magnesium cadmium nitride (Mg₂CdN₂) (I4/mmm), (110)-oriented surface, 6.6 Å film; HSE03; theoretical lowest direct band-gap energy E_dir 1.351 eV
rubidium cadmium indium chloride (RbCdInCl₆) (P312), (112̄0)-oriented surface, 13.3 Å film; HISS; theoretical lowest direct band-gap energy E_dir 5.287 eV
silver astatide (AgAt) (F4̄3m), (110)-oriented surface, 9.4 Å film; HISS; theoretical lowest direct band-gap energy E_dir 2.525 eV
rubidium potassium beryllium arsenide (Rb₂K₂BeAs₂) (R3̄m), (112̄0)-oriented surface, 5.7 Å film; DFT (PBEsol); theoretical lowest direct band-gap energy E_dir 0.509 eV
Cl₆CsLiTe (112̄0) (P312), 6.6 Å film; WC; theoretical lowest direct band-gap energy E_dir 1.450 eV
GeSeSnTe (R3m); HSE06@PBE; theoretical lowest direct band-gap energy E_dir 0.669 eV
WO2Cl2 (Cc), sheet, 3 layers; HSE06 hybrid DFT; theoretical lowest direct band-gap energy E_dir 3.255 eV [experiment: bulk WO2Cl2 (Cc): band gap = 2.8 eV (UV-vis diffuse reflectance)]
strontium monofluorophosphate (SrPO₃F) (P2₁/c), (001)-oriented surface, 6.9 Å film; r²SCAN+D3(BJ)-ATM; theoretical lowest direct band-gap energy E_dir 5.819 eV
CsSnFBr2 (P21/m), (010) surface, 6.6 Å film; HISS+SOC (remark: doubtful: the cells may differ in a second way, such as a distortion that only some of them made, so their differences needn't come from the stated change); theoretical lowest direct band-gap energy E_dir 4.506 eV
In₃NSb₂ (100) (I4̄m2), 6.3 Å film; r²SCAN+D3(BJ)-ATM (remark: doubtful: the gap is so narrow that the bands may be crossed or inverted); theoretical lowest direct band-gap energy E_dir 0.215 eV
KBaSb (F-43m), (110) surface, 14.4 Å film; HSE06 hybrid DFT; theoretical lowest direct band-gap energy E_dir 1.408 eV
CdGe₂O₆Sn (001) (C2/c), 5.3 Å film; HSE06 hybrid DFT; theoretical lowest direct band-gap energy E_dir 3.402 eV
strontium tin sulfide (SrSnS₂) (Pmn2₁), (100)-oriented surface, 4.1 Å film; HSE06 hybrid DFT; theoretical lowest direct band-gap energy E_dir 2.729 eV
ordered In₀.₂₅Al₀.₇₅As (112̄0) (P3m1), 6.1 Å film; HLE16; theoretical lowest direct band-gap energy E_dir 1.660 eV
CdGeO₆Te (P312); r2SCAN meta-GGA; theoretical lowest direct band-gap energy E_dir 3.132 eV
cesium nonachlorodibismuthate (Cs₃Bi₂Cl₉) (P321), (0001)-oriented surface, 9.4 Å film; N12-SX; theoretical lowest direct band-gap energy E_dir 4.232 eV [experiment: bulk Cs3Bi2Cl9 (Pnma): smallest direct gap = 4.42 eV (295 K, continuum onset)]
ordered Cd₀.₅Hg₀.₅Te (P2₁/c); HSE12; theoretical lowest direct band-gap energy E_dir 1.450 eV
magnesium cadmium zinc selenide (Mg₂CdZn₂Se₅) (R3m), (112̄0)-oriented surface, 8.2 Å film; HSE06 hybrid DFT; theoretical lowest direct band-gap energy E_dir 2.928 eV
strontium cadmium oxide (Sr₂CdO₃) (P3̄m1), (101̄0)-oriented surface, 6.1 Å film; SCAN+rVV10 (remark: doubtful: the cells may differ in a second way, such as a distortion that only some of them made, so their differences needn't come from the stated change); theoretical lowest direct band-gap energy E_dir 1.983 eV
Ge₂K₂O₇Pb₂ (101̄0) (P3̄), 10.0 Å film; r²SCAN+rVV10; theoretical lowest direct band-gap energy E_dir 2.840 eV
tin zinc oxide (SnZnO₂) (Pm); HSE06 hybrid DFT; theoretical lowest direct band-gap energy E_dir 2.192 eV
MoSTe (Pmmn); rVV10; theoretical lowest direct band-gap energy E_dir 0.886 eV
Al₂As₂BP (112̄0) (P3m1), 9.4 Å film; vdW-DF; theoretical lowest direct band-gap energy E_dir 0.822 eV
silver cadmium aluminum selenide (AgCd₂AlSe₄) (I4̄2m), (100)-oriented surface, 6.0 Å film; HSE06 hybrid DFT; theoretical lowest direct band-gap energy E_dir 2.228 eV
Ba3In2Bi4, (010) film, about 7 Å thick (on the ordered crystal's own axes), with Al for the outermost In; HSE06 hybrid DFT; theoretical lowest direct band-gap energy E_dir 0.628 eV
BaLaNO (100) (Pca2₁), 7.4 Å film; HSE06 hybrid DFT; theoretical lowest direct band-gap energy E_dir 1.426 eV
sodium silver thallium selenide (NaAg₂TlSe₂) (P3̄m1), (112̄0)-oriented surface, 11.1 Å film; MS1; theoretical lowest direct band-gap energy E_dir 0.631 eV
Bi5SbS4Te5 (Cm); HSE06+D3(BJ); theoretical lowest direct band-gap energy E_dir 1.218 eV; reciprocal of the direction-averaged inverse hole effective mass 0.164 m0
InGa3BP5 (R3m), (11-20) surface, 3.8 Å film; HSE06 hybrid DFT; theoretical lowest direct band-gap energy E_dir 2.366 eV
lead sesquioxide (Pb₂O₃) (P2₁/c), (001)-oriented surface, 7.2 Å film; HSE06 hybrid DFT; theoretical lowest direct band-gap energy E_dir 2.098 eV
FIRb (I4/mmm); DFT (PBEsol); theoretical lowest direct band-gap energy E_dir 1.599 eV
ordered Sb₂Se₁.₅Te₁.₅ (Cm), isolated sheet, 2 layers; DFT-LDA; theoretical lowest direct band-gap energy E_dir 0.405 eV